FePt2Au [R-3m] was studied in r²SCAN, where its net moment equals 0.94 μB per atom.

Within HSE, a (11-20)-oriented surface of rhombohedral magnesium vanadium nitride (MgVN2) [R-3m, rhombohedral] (4.3 Å thin film) is found to have a calculated band gap of 1.51 eV.

A substitutional Mn impurity at the In site in cubic Pd3In intermetallic [Pm-3m, cubic] (substituted fraction x = 1/8) was studied in HSE, where its density of states within about 0.4 eV of the Fermi level equals 0.539 states/eV per atom, its spin polarisation near the Fermi level equals -1.43 %, its net spin moment of the cell equals 4.492 μB and its largest spin moment on one atom equals 4.467 μB.

Within r²SCAN+D3(BJ), a neutral Ga antisite on the In site (site 4 of 5) in trigonal GaIn5Se5Te [P3m1, trigonal] (36-atom supercell) is found to have a mean outward shift of the defect site's first shell of neighbours of -0.155 Å and a largest shift of a host atom of 0.169 Å.

the clinopyroxene CaGe2O6Zn (001) surface [C2/c, monoclinic] (10.5 Å thin film) was studied in HSE, where its calculated smallest direct gap equals 4.403 eV.

Within LDA, tetragonal ordered K0.5Na0.5H [P4/mmm, tetragonal] is found to have a volume of 17.1 Å³ per atom.

tetragonal Mg4ZnGa intermetallic [P4/mmm, tetragonal] was studied in PET-OMat-S (machine-learned potential), where its energy of formation equals -0.07 eV per atom.

Sb substituting for V in HfV2O6 [C2/m] (1 in 6) was studied in EV93, where its net spin moment of the cell equals 3.997 μB and its largest spin moment on one atom equals 0.970 μB.

Within r²SCAN+SOC, the (110) surface of W5Mo [P4/mmm] (8.9 Å film) is found to have a surface energy of 3.48 J/m².

Within r²SCAN, monoclinic palladium tin telluride (PdSnTe4) [P2/m, monoclinic] is found to have a lattice constant a of 5.617 Å, a lattice constant b of 4.170 Å and a lattice constant c of 7.203 Å.

triclinic NbS3SeW [P1, triclinic] was studied in vdW-DF, where its calculated band gap equals 0.00 eV.

A (0001) film of Mg3La intermetallic (approx. thickness 8 Å, Ca instead of the outermost La) was studied in HSE, where its calculated band gap equals 0.00 eV.

Within GGA-PBEsol, a substitutional Cr impurity at the Fe site in tetragonal barium lanthanum iron sulfide (BaLa2FeS5) [I4/mcm, tetragonal] (substituted fraction x = 1/4) (remark: doubtful: it relaxed to a cell whose proportions differ from the given one's by over 8%) is found to have a substitution energy of 0.10 eV.

Within r²SCAN+SOC, a neutral Ca-on-Ba antisite (site 1 of 5) in Ba5Ca [Amm2] (36-atom cell, Ca-rich) (remark: doubtful: it includes the strain energy of another functional's geometry) is found to have a defect formation energy of 0.15 eV.

Within LDA, a substitutional Mn impurity at the vanadium site in tetragonal VW2 intermetallic [I4/mmm, tetragonal] (substituted fraction x = 1/9) (remark: doubtful: it includes the strain energy of another functional's geometry) is found to have a substitution energy of 0.61 eV.

A (100)-oriented surface of orthorhombic Mg5In intermetallic [Amm2, orthorhombic] (9.7 Å thin film) was studied in r²SCAN (remark: doubtful), where its density of states within about 0.2 eV of the Fermi level equals 0.411 states/eV per atom.

tetragonal Hf5ScRu4Ni2 intermetallic [I4/mmm, tetragonal] was studied in GGA-PBEsol, where its density equals 12.53 g/cm³, its mean distance to the nearest neighbour equals 2.748 Å, its lattice constant a equals 4.509 Å, its lattice constant c equals 19.02 Å, its mean distance from Sc to its 8 nearest neighbours equals 2.781 Å and its mean distance from Hf to its 8 nearest neighbours equals 2.751 Å.

A neutral Pd vacancy in SrPdIn [P-6m2] (36-atom cell, from the pure elements) was studied in r²SCAN+SOC (remark: doubtful: it includes the strain energy of another functional's geometry), where its defect formation energy equals 1.33 eV.

Within PBEsol+DMFT, a substitutional Pd impurity at the Pt site in rhombohedral Ca2Pt3Sn intermetallic [R-3m, rhombohedral] (substituted fraction x = 1/12) is found to have a largest lasting moment of a d shell in the paramagnet of 0.012 μB and a largest instantaneous moment of a d shell of 0.611 μB.

Within HSE, Bi substituting for Ga in wurtzite GaAs [P63mc] (1 in 18) is found to have a calculated widest gap near the Fermi level of 0.375 eV and a calculated gap between filled and empty levels of 0.375 eV. Experimentally, undoped GaAs (phase not stated) has a band gap of 1.43 eV (near room temperature).

Within LDA, a neutral Ag monovacancy (site 2 of 2) in tetragonal Mg5LaAg4 intermetallic [P4/mmm, tetragonal] (40-atom supercell) is found to have a density of states within about 0.4 eV of the Fermi level of 0.447 states/eV per atom.

trigonal Co3AgCu2 intermetallic [P3m1, trigonal] was studied in optB88-vdW, where its density of states within about 0.2 eV of the Fermi level equals 0.749 states/eV per atom, its spin polarisation near the Fermi level equals -56.86 % and its largest spin moment on one atom equals 1.634 μB.

tetragonal lithium indium gallium sulfide (Li2InGaS4) [I-4, tetragonal] was studied in HSEsol, where its mean electron mass equals 0.32 electron masses.

Within SevenNet-l3i5 (machine-learned potential), ClH4N phase III is found to have a bulk modulus of 26 GPa. Measurements on ClH4N (solid, Pm-3m) find a bulk modulus of 19.7 GPa.

HfZr3Ti4Al6 [Imm2] was studied in MACE-MPA-0 (machine-learned potential), where its energy of formation equals -0.34 eV per atom.

Within r²SCAN, monoclinic NiSn6Bi intermetallic [C2/m, monoclinic] is found to have a lattice constant a of 13.92 Å, a lattice constant b of 9.412 Å, a lattice constant c of 9.681 Å, a density of 7.030 g/cm³, a mean distance to the nearest neighbour of 2.649 Å and a β of the conventional cell of 133.1 °.

A neutral Zr antisite on the Hf site in orthorhombic hafnium zirconium titanium silicide (Hf2ZrTiSi8) [C222, orthorhombic] (24-atom supercell, referenced to the pure elements) was studied in r²SCAN, where its defect formation energy equals -0.10 eV.

A neutral Al monovacancy (next to 1 Br) in monoclinic Al2BrClTe2 [Cm, monoclinic] (36-atom supercell, referenced to the pure elements) was studied in MACE-MPA-0 (machine-learned potential) (remark: doubtful: it includes the strain energy of another functional's geometry), where its defect formation energy equals 3.03 eV.

A neutral In vacancy (site 2 of 2) in In2Ga5Sb7 [R3m] (42-atom cell, from the pure elements) was studied in LDA (remark: doubtful: it includes the strain energy of another functional's geometry), where its defect formation energy equals 1.97 eV.

Within r²SCAN+rVV10, a substitutional N impurity at the O site in infinite-layer CuO2Sr [P4/mmm, tetragonal] (substituted fraction x = 1/16) is found to have a density of states within about 0.4 eV of the Fermi level of 0.300 states/eV per atom.

Within HSE, the (101) surface of Rb2ZrCl4Br2 [I4/m] (17.9 Å film) is found to have a calculated smallest direct gap of 4.612 eV. Experiment gives bulk Rb2ZrCl4Br2 (alloy, Fm-3m) an optical gap of 3.78 eV (optical band gap).

Pt substituting for Au (next to 6 Bi and 2 Cu) in Au2Cu4Sn3Bi3 [P3m1] (1 in 6) was studied in SOGGA (remark: doubtful: it includes the strain energy of another functional's geometry), where its substitution energy equals -0.56 eV.